ordered Mg0.5Cd0.5O (space group #8) | MACE-MPA-0 (machine-learned potential) | K0 94 GPa
MnFeCo2 (space group #71) | PBEsol (remark: doubtful: it includes the strain energy of another functional's geometry) | enthalpy of formation 0.10 eV/atom
ordered Mo0.5W0.5S0.5Se1.5 (space group #156), (1+1) SL | GFN1-xTB (tight binding) | theoretical band gap Eg 0.85 eV
Sc2SeTe2, ultrathin sheet | LDA (remark: doubtful) | E_vac − E_VBM 5.62 eV
ordered CsVI1.5Br1.5 (space group #164), (2+2) SL | r²SCAN (remark: not the ground state) | enthalpy of formation -1.57 eV/atom
InGaO3 II | r²SCAN | orientationally averaged effective hole mass (harmonic average) 1.605 m_0
Ag2CuAl (space group P4/mmm) | r²SCAN | mean density of states in a window of roughly ±0.4 eV centred on EF 0.268 states/eV per atom
Heusler VFe2Al | PET-OMat-S (machine-learned potential) | volume 11.6 Å^3/atom
ordered RbAu3PI0.5Br0.5 (space group #156), (1+1) SL | AM05 | K0 12 GPa
PtSe2, ultrathin sheet | MACE-MPA-0 (machine-learned potential) (remark: doubtful: it includes the strain energy of another functional's geometry) | enthalpy of formation -0.36 eV/atom
AuCuSn2 (space group #51) | PBEsol | mean density of states in a window of roughly ±0.4 eV centred on EF 0.351 states/eV per atom
WSeTe, ultrathin sheet | PET-OMat-S (machine-learned potential) (remark: doubtful: it includes the strain energy of another functional's geometry) | enthalpy of formation -0.28 eV/atom
MoReS2TeSe (space group #6), (1+1) SL | r²SCAN | theoretical band gap Eg 0.00 eV
ZrSnSe2S2 (space group P2/m), 2 + 2 superlattice | r2SCAN+rVV10 | theoretical band gap Eg 0.00 eV
MgZnHgTe3 (space group #44) | r²SCAN | D_calc 5.726 g/cm3 | mean nearest-neighbour distance 2.736 Å | lattice parameter along the a axis 4.505 Å | unit-cell parameter b 4.521 Å | c-axis lattice parameter 19.17 Å | average distance d_avg from Zn to the 4 nearest atoms 2.681 Å
Al6SnAu (space group #123), (1+1) SL | PBEsol | enthalpy of formation 0.00 eV/atom
hexagonal LaCl3 | PBEsol | theoretical band gap Eg 4.03 eV; vs measured: band gap 7.0 eV
Cd2AsBr, sheet, two layers, parallel, Cd over Cd | HSE06 | theoretical minimum direct band gap 0.258 eV
GaS, ultrathin sheet, parallel-stacked bilayer, S on top of Ga | SCAN | EA 3.79 eV
WS2, sheet, two layers, turned 180°, S over a hollow | optB88-vdW | theoretical band gap Eg 1.43 eV
InBN2 (space group #156) | r²SCAN | theoretical band gap Eg 1.09 eV
SnSb2Se2Te2, ultrathin sheet | HSE06@PBE (remark: doubtful) | EA 4.52 eV
ScSbTe3, ultrathin sheet, parallel-stacked bilayer, Te on top of Sb | LDA | bilayer binding energy 0.280 J m⁻²
CaFeO2 (space group P4/mmm) | PBEsol | net magnetic moment μ 0.72 μB/atom
TiS2, sheet, two layers, parallel, S over Ti | vdW-DF2 | E_vac − E_VBM 6.15 eV
WSSe, ultrathin sheet, bilayer, one layer rotated by 180°, Se directly above S | PET-OMat-S+D3(BJ) (machine-learned potential) | bilayer binding energy 0.401 J m⁻²
Sc2In2AlGaN6 (space group #25), (1+1) SL | PBE | D_calc 6.118 g/cm3 | mean nearest-neighbour distance 2.163 Å | lattice parameter along the a axis 3.153 Å | unit-cell parameter b 4.565 Å | c-axis lattice parameter 9.434 Å | average distance d_avg from Al to the 6 nearest atoms 2.168 Å
WSe2, ultrathin sheet, parallel-stacked bilayer, Se on top of W | rev-vdW-DF2 (remark: doubtful) | E_vac − E_VBM 5.26 eV
MgScAu6 (space group P-3m1), 2 + 2 superlattice | r²SCAN | enthalpy of formation -0.51 eV/atom
MnCoPtNi (space group #47) | LDA | mean density of states in a window of roughly ±0.4 eV centred on EF 1.342 states/eV per atom | spin polarization P close to the Fermi level 9.57 % | largest single-site spin moment (m_max) 2.862 μ_B
GeSb2Te4, ultrathin sheet, bilayer, 180° twist, Te on top of Te | rev-vdW-DF2 | lattice parameter along the a axis 4.239 Å | mean nearest-neighbour distance 2.982 Å | out-of-plane distance between the outermost atoms 26.19 Å | spacing d between monolayer centers in the bilayer 15.06 Å
Mg6SSe5 (space group #8) | LDA (remark: doubtful: it includes the strain energy of another functional's geometry) | enthalpy of formation -1.32 eV/atom